Lattice constant a: calculated and measured

rock-salt CoH: lab: 3.712 Å (powder, 95 K, neutron diffraction) | calculated: PBEsol 3.652 Å; PBE 3.7 Å
PrRu3B2 (P6/mmm): lab: 5.532 Å (hexagonal CeCo3B2 type) | calculated: PBEsol 5.477 Å
Li2AuSb (F-43m): lab: 6.442 Å (diffraction); 6.441 Å (ordered Zintl phase) | calculated: PBEsol 6.508 Å; r²SCAN 6.544 Å
L12 NbIr3: lab: 3.89 Å (diffraction); 3.893 Å (diffraction) | calculated: r²SCAN 3.899 Å; PBE 3.921 Å; PBEsol 3.882 Å
CsCl-type AgGd: lab: 3.65 Å (CsCl type, 298 K); 3.648 Å (CsCl type, X-ray diffraction); 3.649 Å (CsCl type, 298 K) | calculated: PBEsol 3.609 Å; LDA 3.565 Å
Mn3ZnN (Pm-3m): lab: 3.902 Å (Mn4N type, 293 K) | calculated: PBEsol 3.727 Å
scheelite-type ZrSiO4: lab: 4.712 Å (scheelite) | calculated: HSE06 4.73 Å; r²SCAN 4.739 Å; PBEsol 4.739 Å; PBE 4.772 Å
SrCu2Ge2 (I4/mmm): lab: 4.28 Å | calculated: PBEsol 4.219 Å; r²SCAN 4.25 Å